Calculated properties

Crystal, Space group, System, measured, Method, Remark, Result
Hf2Au2In, P42/mnm, -, -, r2SCAN, -, C33 237.0 GPa; C44 71.99 GPa; polycrystalline Poisson's ratio ν (Hill average) 0.311; longitudinal wave speed cL in a polycrystal 3.985 km/s; polycrystalline shear wave velocity 2.088 km/s; Debye temperature derived from elastic moduli 256.7 K
ZrO2, P42/nmc, -, "Poisson's ratio 0.31 (tetragonal, TZP ceramic); ZrO2 (phase not stated): longitudinal speed of sound 7020 m/s (ceramic, sample density 5.70 g/cm3), transverse speed of sound 3660 m/s (ceramic, sample density 5.70 g/cm3)", SevenNet-l3i5 (machine-learned potential), -, C44 6.90 GPa; polycrystalline Poisson's ratio ν (Hill average) 0.376; longitudinal wave speed cL in a polycrystal 6.097 km/s; polycrystalline shear wave velocity 2.721 km/s; Debye temperature derived from elastic moduli 402.1 K
Mg2C, Fm-3m, "Mn substituting for Mg, 1 in 32", -, r2SCAN, -, calculated largest eigenvalue gap in the neighborhood of the Fermi level 0.766 eV; calculated ε(lowest unoccupied) − ε(highest occupied) 0.766 eV
ScTiRh, P4/nmm, "Ir-for-Rh substitution (Ir_Rh), 1 out of 8", -, r2SCAN, -, a 3.066 Å; c-axis length 11.31 Å; mean dopant–neighbour distance over the 13 closest atoms 2.872 Å; relative change in mean atomic volume 0.082 %
CuBiS2, Fdd2, "(100) surface, 3.8 Å thick film", bulk CuBiS2 (Pnma): band gap 1.65 eV, HSE06, -, calculated minimum direct energy gap 2.236 eV
orthorhombic SiP2, Pnma, "sheet, 2 layers", -, rVV10, -, ionisation energy 5.69 eV
cesium copper tribromide, I4/mmm, "neutral vacancy on the Br sublattice (V_Br) (site 1 of 2), supercell size: 30 atoms", "undoped CsCuBr3 (orthorhombic, face-sharing octahedral dimers, C2221): band gap 1.8 eV (powder, 300 K, diffuse reflectance UV-Vis)", HISS, -, calculated largest eigenvalue gap in the neighborhood of the Fermi level 1.359 eV; largest on-site spin moment 0.611 μB
IrRh3Co4Al8, P4/mmm, -, -, r2SCAN, doubtful, net magnetization 0.06 μ_B/atom
NbWMo4, Cmm2, -, -, PBEsol, -, DOS near EF (about ±0.2 eV) 0.505 states/eV per atom; Hill shear modulus 118.6 GPa; VRH Young's modulus 310.1 GPa; polycrystalline Poisson's ratio ν (Hill average) 0.307; longitudinal wave speed cL in a polycrystal 6.056 km/s; polycrystalline shear wave velocity 3.193 km/s
TiAuAl, -, "thin (11-20)-oriented layer, ~9 Å thick, outermost Al replaced by Ga", -, HSE06, -, vacuum work function 4.69 eV
MgAu14Al, P4/mmm, "neutral Mg-on-Au antisite (Mg_Au) (site 4 of 5), 32-atom simulation cell, with respect to the elemental phases", -, PBEsol, -, energy of formation -0.85 eV
Ga4Al2P5As, P3m1, "neutral vacancy on the Ga sublattice (V_Ga) (site 1 of 4), 36-atom simulation cell, with respect to the elemental phases", -, optPBE-vdW, doubtful, energy of formation 4.05 eV
MgSe, P42/mnm, "P substituting for Se, 1 in 16", -, HISS, -, calculated ε(lowest unoccupied) − ε(highest occupied) 2.034 eV; net spin magnetization integrated over the cell 1 μB; largest on-site spin moment 0.507 μB
YScN2, C2, -, -, HSE06, -, calculated largest eigenvalue gap in the neighborhood of the Fermi level 0.999 eV; calculated ε(lowest unoccupied) − ε(highest occupied) 0.999 eV
SrSbS2I, P21/m, "(110) surface, 4.2 Å film", -, r2SCAN, -, electron affinity 3.62 eV
MgAg2Sn, P4/mmm, "Al-for-Sn substitution (Al_Sn), 1 out of 8", -, TM, doubtful: it includes the strain energy of another functional's geometry, energy of substitution 0.37 eV
AuCu, P-3m1, "Co substituting for Cu, 1 in 18", -, LDA, doubtful, net spin magnetization integrated over the cell 1.093 μB
Y4Ge2N, I4/mmm, "(001) surface, 7.5 Å thick film", -, optB88-vdW, -, vacuum work function 2.89 eV
β-NaFeO2-type magnesium silicon nitride, -, "Y-for-Mg substitution (Y_Mg), 1 out of 8", -, MGGAC, -, net spin magnetization integrated over the cell 1.004 μB; largest on-site spin moment 0.487 μB
Pt6Ag5, C2/m, "(100) surface, 7.4 Å thick film", -, r2SCAN, -, E_surf 1.78 J/m^2
Mn2CoO6, C2/m, "two-dimensional (2D) nanosheet, 2-layer", -, r2SCAN, not the ground state, electron affinity 7.68 eV
TaIr2, Cmmm, -, -, r2SCAN, -, average volume per atom 15.3 Å³/atom
Au4Ag7Sb, C2/m, "(110) surface, 11.2 Å thick film", -, r2SCAN, -, DOS near EF (about ±0.2 eV) 0.257 states/eV per atom
Hf5CuSb3, P63/mcm, "neutral Hf-on-Cu antisite, 36-atom cell, from the pure elements", -, r2SCAN, -, energy of formation 2.95 eV